DFT results

Mn4Nb2O9 [P-3c1] / r2SCAN0 / lattice constant a: 5.297 Å / lattice constant c: 14.237 Å; vs experimental value: a = 5.326, c = 14.307 Å (synchrotron powder X-ray diffraction)
KH3Se2O6 [Pbcn] / vdW-DF2 / computed least direct gap: 4.16 eV; vs experimental value: optical gap 4.88 eV (single crystal, 293 K, optical absorption edge)
K2CuIn3Se6 [C2/c] / PBEsol / lattice constant a: 11.450 Å / lattice constant b: 11.458 Å / lattice constant c: 21.323 Å / cell angle β: 97.94 degrees
Pt1 Sb1 Y1 [F4̄3m] / rVV10 / volume: 24.9 Å³/atom; vs experimental value: volume 23.05 Å³/atom (diffraction)
B4 O7 Sr1 [Pmn2₁] / PET-OMATPES (a learned potential that was trained on r2SCAN), at its own relaxed structure and not DFT's / energy of formation: -2.82 eV/atom; vs experimental value: formation enthalpy -3332.6 kJ/mol (orthorhombic, 298 K)
MnP-type PdGe [Pnma] / PBE / energy of formation: -0.45 eV/atom
Sr-åkermanite (Sr2MgSi2O7) [P-421m] / HSE06 / volume: 13.9 Å³/atom; vs experimental value: volume 13.81 Å³/atom (293 K, diffraction)
A15 Nb₃Al / revTPSS / energy of formation: -0.18 eV/atom; vs experimental value: formation enthalpy -77 kJ/mol (powder, 298 K, Knudsen effusion vapour pressure)
Br1 F1 Pb1 [P4/nmm] / r2SCAN+D4 / volume: 22.2 Å³/atom; vs experimental value: volume 22.10 Å³/atom (diffraction)
perovskite SmCrO₃ / BEEF-vdW / lattice constant a: 5.605 Å / lattice constant b: 7.717 Å / lattice constant c: 5.394 Å; vs experimental value: a = 5.488, b = 7.626, c = 5.354 Å (powder, X-ray diffraction, on the paper's own axes)
N1 Nb1 [Fm3̄m] / r2SCANh / bulk modulus: 337 GPa; vs experimental value: bulk modulus 292 GPa (single crystal, from measured single-crystal elastic constants)
chalcopyrite AgFeSe2 [I-42d] / HSE06 / spin moment of Fe: 3.73 μB